First-principles data

Bi1 O6 Sr2 Ta1 (space group R-3, rhombohedral), +3% biaxial strain in the (0001) plane, other dimensions held | DFT-PBEsol (remark: without LO-TO splitting) | highest optical phonon frequency at Γ 704 cm-1
Al1 O4 Ru2 (space group Fd-3m, cubic) | DFT-PBEsol | largest atomic spin magnetic moment 0.386 Bohr magnetons
brannerite-type ZnV2O6 (space group C2/m), at 2 GPa | DFT (r2SCAN) | V/N 10.7 Å³/atom; vs lab value: ZnV2O6 (C2) at ambient pressure: volume = 11.07 Å³/atom (diffraction)
mercury(II) telluride (HgTe) (space group P6_3/mmc, hexagonal) | DFT (r2SCAN) (remark: doubtful) | density of electronic states g(E) within roughly 0.2 eV on either side of the Fermi level 0.324 states/eV per atom